Simulation summary

| Compound | Space group | Case | Functional | Remark | Result | measured |
|---|---|---|---|---|---|---|
| 3C-SiC | F-43m | +1% biaxial strain in the (111) plane | CAM-B3LYP | without LO-TO splitting | highest zone-center phonon 814 cm⁻¹ | unstrained SiC (3C (zinc blende), F-43m): highest zone-centre phonon = 797.5 cm⁻¹ (292 K, FTIR reflectance) |
| hexagonal Ni₂Mo | P6/mmm | - | r2SCAN | - | bulk modulus 256 GPa | - |